Computed values

According to DFT-LDA, vulcanite copper monotelluride (Pmmn, no. 59) (remark: doubtful: it includes the strain energy of another functional's geometry) has a formation energy from the elements of 0.0 eV/atom. When it is measured, the formation enthalpy is -23.6 kJ/mol (powder, 298 K, emf).
At the MS2 level, monoclinic gold aluminum gallium telluride Au3Al2GaTe6 (Cm, no. 8) (remark: doubtful: it includes the strain energy of another functional's geometry) shows a formation energy from the elements of -0.2 eV/atom.